Zr4PbC3 (space group R-3m) | DFT (r2SCAN) | ratio of the density of states at the Fermi level to its mean on the fuller side: 0.64 | mean density of states on the fuller side: 0.49 per eV per atom
Ag2MgSnSe4 (space group P-42m) | AFQMC on cohesion (against r2SCAN) | correction by AFQMC to the cohesive energy: 0.04 eV per atom
Li2MgZnN2 (space group I-42d) | DFT (r2SCAN) | volume: 9.9 Å³ per atom
Nb3Se4 (space group P63/m) | DFT (r2SCAN) | calculated band gap: 0.00 eV; vs experiment: band gap = 0 eV (a metal, no gap)
HfZrSb (001) (space group Pnma) | DFT (r2SCAN) | surface energy: 1.49 J/m²
Ca2Pd3Cu (space group R-3m), (11-23) surface | DFT (r2SCAN) | work function: 3.40 eV
Rb2Te2 (space group Pbam), (021) surface | r2SCAN+rVV10 | surface energy: 0.31 J/m²
MgInF5 (space group C2/c) | r2SCAN+rVV10 | magnetic moment: 0.00 μB per atom
ZrWTc2 (space group Fm-3m) | r2SCAN+DMFT at 600 K with a fixed double counting | magnetic ions' share of the states at the poorer edge of the gap by DMFT, taken as 0 if there is no gap or a wide band sets it: 0.00 %
ordered Hf0.5Ti1.5As (space group I4mm) | DFT (r2SCAN) | shear modulus: 71 GPa | Young's modulus: 184 GPa
Sc4SbS3 (10-12) (space group P6_3/mmc) | DFT (r2SCAN) | surface energy: 0.89 J/m²
Mg2V8O15 (space group C2/c) | DFT (r2SCAN) | formation energy: -2.71 eV per atom